Calculated properties

Q: What does r2SCAN meta-GGA give for CoMoO3F2 (Cmcm)?
A: The magnetic moment per atom is 0.43 Bohr magnetons per atom.

Q: What does DFT-LDA give for Fe2RuScO6 (R3) (remark: doubtful)?
A: The magnetic moment per atom is 0.10 Bohr magnetons per atom.

Experiment gives unstrained Co2FeAl (Fm-3m) a saturation moment per atom of 1.35 μB (polycrystal, 4.2 K, SQUID magnetometry).
Q: What does DFT (PBE) give for Co2FeAl (Fm-3m) (+1.5% uniaxial strain along [001], other dimensions held)?
A: The magnetic moment per atom is 1.25 Bohr magnetons per atom.

When MnIrSb (F-43m) is measured, the saturation moment per atom is 1.27 μB (C1_b half-Heusler).
Task: estimate the TPSS result for half-Heusler MnIrSb.
Answer: magnetic moment per atom 1.02 Bohr magnetons per atom

Task: estimate the DFT (PBEsol) result for PbEuSeTe (R3m) ((0001) in-plane biaxial strain of +1.5%).
Answer: magnetic moment per atom 1.75 Bohr magnetons per atom

Q: What does DFT (PBEsol) give for Ni9PtFeMn (Amm2) ((001) in-plane biaxial strain of -1.2%)?
A: The magnetic moment per atom is 0.94 Bohr magnetons per atom.

Task: estimate the PBEsol+U result for SnFeLa2O6 (Fm-3m) (at p = 10 GPa).
Answer: magnetic moment per atom 0.41 Bohr magnetons per atom

In the lab, unstrained MnNi3 (Cu3Au type (L1_2), Pm-3m) shows a saturation moment per atom of 1.02 μB.
Task: estimate the DFT (PBE) result for L12 MnNi3 (Pm-3m) (+2% uniaxial strain along [111], other dimensions held).
Answer: magnetic moment per atom 1.22 Bohr magnetons per atom

Task: estimate the PBE+U result for MnSrB3O7 (Cmme).
Answer: magnetic moment per atom 0.33 Bohr magnetons per atom

In the lab, LaFeO3 (orthorhombic perovskite, Pnma) at ambient pressure shows a saturation moment per atom of 0.0088 μB (single crystal, in a saturating field, weak ferromagnetic moment of canted antiferromagnet, bulk).
Task: estimate the r2SCAN meta-GGA result for cubic lanthanum orthoferrite (Pm-3m) (at p = 2.5 GPa) (remark: doubtful).
Answer: magnetic moment per atom 0.80 Bohr magnetons per atom

Task: estimate the DFT (PBE) result for Zn5Er (P6/mmm).
Answer: magnetic moment per atom 0.42 Bohr magnetons per atom

Task: estimate the rSCAN result for a 2D sheet of Ge2MoCrTe6.
Answer: magnetic moment per atom 0.60 Bohr magnetons per atom

Q: What does PBE+U give for V2Bi2O7 (Fd-3m)?
A: The magnetic moment per atom is 0.18 Bohr magnetons per atom.

Q: What does DFT (PBE) give for Ni4HCl (P2/m)?
A: The magnetic moment per atom is 0.32 Bohr magnetons per atom.

Task: estimate the LDA (VWN) result for Co2NiCu2Al5 (P4mm) (+1.5% biaxial strain in the (001) plane).
Answer: magnetic moment per atom 0.00 Bohr magnetons per atom

Task: estimate the DFT (PBEsol) result for CoNaCl3 (Cmcm).
Answer: magnetic moment per atom 0.60 Bohr magnetons per atom

Task: estimate the DFT (PBEsol) result for V3Au (Pm-3n) (on the lattice of V3Co).
Answer: magnetic moment per atom 0.00 Bohr magnetons per atom

Q: What does optB88-vdW give for CuAgCo (P3m1)?
A: The magnetic moment per atom is 0.00 Bohr magnetons per atom.

Task: estimate the DFT (PBE) result for Co2NiPtGe2Si2 (P4mm).
Answer: magnetic moment per atom 0.00 Bohr magnetons per atom

Task: estimate the DFT (PBEsol) result for NiZrCo6Ge5 (P-6m2).
Answer: magnetic moment per atom 0.07 Bohr magnetons per atom

Q: What does r2SCAN meta-GGA give for Cr3AgCs2F12 (R-3m)?
A: The magnetic moment per atom is 0.50 Bohr magnetons per atom.

Q: What does DFT-LDA give for MnNi (R-3m) (on the lattice of MoNi)?
A: The magnetic moment per atom is 1.76 Bohr magnetons per atom.

Q: What does DFT (PBE) give for eta-Mn3W3C?
A: The magnetic moment per atom is 0.17 Bohr magnetons per atom.

Q: What does DFT-LDA give for BiVTe4 (P2/m)?
A: The magnetic moment per atom is 0.12 Bohr magnetons per atom.

Q: What does DFT (PBE) give for FeGeO3 (C2/c)?
A: The magnetic moment per atom is 0.80 Bohr magnetons per atom.

Q: What does r²SCAN+rVV10 give for ZnNi2Mn (Pmmm) (strained +3% in shear between [010] and [100])?
A: The magnetic moment per atom is 1.18 Bohr magnetons per atom.

Q: What does WC give for cubic potassium hexabromoosmate(IV)?
A: The magnetic moment per atom is 0.22 Bohr magnetons per atom.

Q: What does DFT (PBE) give for Co3Ni5B4 (Amm2) (remark: doubtful)?
A: The magnetic moment per atom is 0.15 Bohr magnetons per atom.

Q: What does rev-vdW-DF2 give for Pd3Co2Fe5 (P4/mmm)?
A: The magnetic moment per atom is 1.86 Bohr magnetons per atom.

Q: What does rSCAN give for CoCuRu (P3m1)?
A: The magnetic moment per atom is 0.00 Bohr magnetons per atom.

Task: estimate the LAK result for Ti2NbHfO8 (P-4m2).
Answer: magnetic moment per atom 0.08 Bohr magnetons per atom

Task: estimate the HSE03 result for CuFeOSe (P3m1) (remark: not the ground state).
Answer: magnetic moment per atom 1.17 Bohr magnetons per atom